Simulation summary

Crystal & Symmetry & Case & Functional & Result & experiment \\
\hline
trigonal ordered In0.5Al0.5As & P3m1 & - & GLLB-SC & me* 0.08 m_e & - \\
Pd2NiP & I-4 & - & GGA-PBE & V/N 13 Å³/atom & - \\
orthorhombic Cs2ZnS2 & Ibam & - & LDA & me* 0.26 m_e & - \\
orthorhombic ZrVSi2 & Pmn2_1 & +1.8% shear, axes [001] and [010] & LDA & mean density of states in a window of roughly ±0.2 eV centred on EF 0.661 states/eV per atom; E_strained − E_unstrained 1.562 meV atom⁻¹; shear stress component 1.897 GPa & - \\
rhombohedral TiTa & R-3m & - & PET-OMAD-S (machine-learned potential) & ΔE relative to P-3m1 5.76 meV atom⁻¹ & - \\
tetragonal NaCuHfN2 & P-4m2 & - & GGA-PBEsol & V/N 15 Å³/atom & - \\
cubic K2SiF6 & Fm-3m & +2% biaxial strain in the (001) plane & LDA & V/N 13 Å³/atom & unstrained K2SiF6 (Fm-3m): volume 14.47 Å³/atom (diffraction) \\
MgZnSi2As4 & I-4 & - & PW91 & me* 0.10 m_e & - \\